* Y<sub>4</sub>Po<sub>3</sub>Te (space group Pm-3m): PET-MAD-S 1.6 (machine-learned potential) atomic volume 31.0 Å³ per atom
* VMo3 (space group Fm-3m), at 5 GPa: SevenNet-0 (machine-learned potential) atomic volume 15.0 Å³ per atom
* Hg2PbTe3 (space group Cmc21): r2SCAN atomic volume 39.0 Å³ per atom
* L21 Ni<sub>2</sub>MnSb: PET-OMat-S (machine-learned potential) atomic volume 13.8 Å³ per atom [measured: volume = 13.50 Å³/atom (diffraction)]